DFT results

crystal & symmetry & system & functional & remark & result & expt. \\
\hline
MoC & No. 194 & - & rev-vdW-DF2 & - & density of states N(E) averaged over approximately E_F ± 0.2 eV 0.378 states/eV per atom; Fermi velocity averaged over the Fermi surface 3.804 10⁵ m/s & - \\
Zr2CN & No. 123 & - & AM05 & - & volume 12 Å³/atom & - \\
Ho5Co18Ni3B4 & No. 191 & - & PBE & - & a 4.965 Å; lattice parameter c 17.61 Å & - \\
ZrNbN2 & P4/mmm & - & PET-MAD-S 1.6 (machine-learned potential) & - & formation energy -1.5 eV atom⁻¹ & - \\
vacancy-ordered double perovskite Cs2SnI6 & - & -2% biaxial strain parallel to (001) & PET-MAD-S 1.6+D3(BJ) (machine-learned potential) & without LO-TO splitting & highest optical phonon frequency at Γ 166 1/cm & - \\
FeTi2S4 & No. 12 & (001) biaxial strain, ε_∥ = +3%, ε_⊥ = 0 & PBEsol & doubtful: the average over energy may be far from the value at the Fermi level itself, and can even change the other way & density of states N(E) averaged over approximately E_F ± 0.2 eV 0.619 states/eV per atom & - \\
NiBi2HfO6 & R3 & - & r2SCAN & doubtful: it includes the strain energy of another functional's geometry & formation energy -2.0 eV atom⁻¹ & - \\
Zr3N & No. 167 & - & MACE-MPA-0 (machine-learned potential) & - & K_0 135 GPa & - \\
1T-HfSe2 & - & +1.6% biaxial strain parallel to (0001) & GW (G₀W₀@PBE) & - & calculated energy gap 1.0 eV & unstrained HfSe2 (P-3m1): band gap 1.0 eV (295 K, scanning tunnelling spectroscopy) \\
MgGa2GeN4 & No. 25 & - & PET-MAD-S 1.6 (machine-learned potential) & - & wavenumber of the lowest-lying optical phonon at the Brillouin zone centre (negative if imaginary) 144.0 1/cm & - \\
Sc2PCl3 & No. 123 & uniaxial [110] strain of +3%, laterally clamped & PET-MAD-S 1.6 (machine-learned potential) & - & ΔE vs. the undeformed cell 7.920 meV/atom; uniaxial stress (tension positive) 3.576 GPa & - \\
CdHgSe2 & No. 31 & - & Stillinger-Weber (force field) & - & G_VRH 24.65 GPa; Hill-averaged Young's modulus 63.96 GPa; polycrystalline Poisson's ratio ν (Hill average) 0.297; isotropic aggregate V_P 3.493 km/s; polycrystalline transverse sound velocity 1.876 km/s; Θ_D (elastic) 205.6 K & - \\
Mg3CoF8 & No. 65 & +1% biaxial strain parallel to (100) & MACE-MPA-0 (machine-learned potential) & - & volume 12 Å³/atom & - \\
Cs6OI4 & No. 167 & - & PBEsol & - & volume 48 Å³/atom & - \\
MgCd2ZnS4 & No. 156 & - & PBEsol & - & volume 23 Å³/atom & - \\
cubic BaTiO3 & Pm-3m & -0.8% uniaxial strain along [110] & rigid-ion Morse (force field) & - & volume 13 Å³/atom & unstrained BaTiO3 (Pm-3m): volume 12.86 Å³/atom (diffraction) \\
antiperovskite Gd3AlC & - & +0.5% biaxial strain parallel to (001) & CHGNet 0.3.0 (machine-learned potential) & - & ΔE vs. the undeformed cell 0.469 meV/atom; average in-plane stress (σ_xx + σ_yy)/2 (tensile > 0) 0.583 GPa & - \\
Ru2Rh & No. 63 & - & r2SCAN & - & a 2.705 Å; unit-cell edge length b 14.08 Å; lattice parameter c 4.286 Å; mass per unit volume 12.41 g/cm^3; mean NN distance 2.642 Å; minimum first-shell coordination distance d_min of Rh 2.641 Å & - \\
Sr3NbRu2O9 & No. 65 & - & PBE & - & volume 13 Å³/atom & - \\
Cd2HgSe3 & No. 156 & - & PBEsol & - & mass per unit volume 6.430 g/cm^3; mean NN distance 2.643 Å; a 4.323 Å; lattice parameter c 10.57 Å; mean Hg-site bond distance (CN = 4) 2.655 Å & - \\
hexagonal-diamond Ge & P63/mmc & - & PBEsol & without LO-TO splitting & highest optical phonon frequency at Γ 288 1/cm & highest zone-centre phonon 299 cm⁻¹ (4-layer polytype, powder, Raman) \\
TiPtSiGe & No. 31 & - & r2SCAN & - & density of states N(E) averaged over approximately E_F ± 0.2 eV 0.363 states/eV per atom & - \\
fcc Cd & - & - & r2SCAN & - & volume 22 Å³/atom & Cd (P63/mmc): volume 21.59 Å³/atom (diffraction) \\
Ru3Si & Fm-3m & - & SevenNet-l3i5 (machine-learned potential) & - & formation energy -0.1 eV atom⁻¹ & - \\